Simulation summary

compound  space group  theory  remark  total (electronic + ionic) dielectric constant  lab value
cubic barium zirconium oxide  -  B3LYP  -  59.2  static permittivity = 43 (perovskite, 298 K)
dipotassium trimolybdate  C2/c  r²SCAN+rVV10  -  8.1  static permittivity = 5.6 (ceramic, microwave frequency, sintered at 520 °C)
barium disilicate  Pnma  DFT-r2SCAN  -  7.7  static permittivity = 6.7 (polycrystal, 92% dense, Hakki-Coleman resonator)
kyawthuite (bismuth antimonate)  -  HSEsol  -  19.2  static permittivity = 20.1 (powder, dielectric measurement at 1 MHz)
lithium orthomolybdate  R-3  PBE0  -  5.3  static permittivity = 5.5 (ceramic, microwave frequency)
dolomite (calcium magnesium dicarbonate)  -  r²SCAN+D4  -  7.4  static permittivity = 8 (dolomite)
CdCl2-type NiCl2  R-3m  PBEsol+U  on the crystal relaxed again in that  4.8  -
mullite-type BiMn2O5  -  PBE+U  -  27.9  -
montebrasite (LiAl(PO4)(OH))  -  DFT-HSE06  -  7.0  -
delafossite copper(I) aluminate  R-3m  r²SCAN+D3  -  9.0  static permittivity = 5.5 (single crystal, along c, polarized infrared reflectance)
magnesium metaniobate  Pbcn  HSEsol  -  20.3  static permittivity = 21.4 (ceramic, at microwave frequency)
monoclinic trisodium hexafluoroaluminate  -  RPBE  -  8.2  static permittivity = 6 (bulk value)
layered perovskite strontium pyroniobate  Cmc2_1  PBE0  -  54.6  static permittivity = 48 (at 10 kHz)
Cs2W3O9(TeO3)  P63  DFT-PBEsol  -  24.4  -
rock-salt strontium monosulfide  Fm-3m  r²SCAN+rVV10  -  10.2  static permittivity = 9.4
tetragonal scheelite bismuth orthovanadate  -  revPBE+D3  -  54.5  BiVO4 (C2/c): static permittivity = 68 (ceramic, microwave frequency)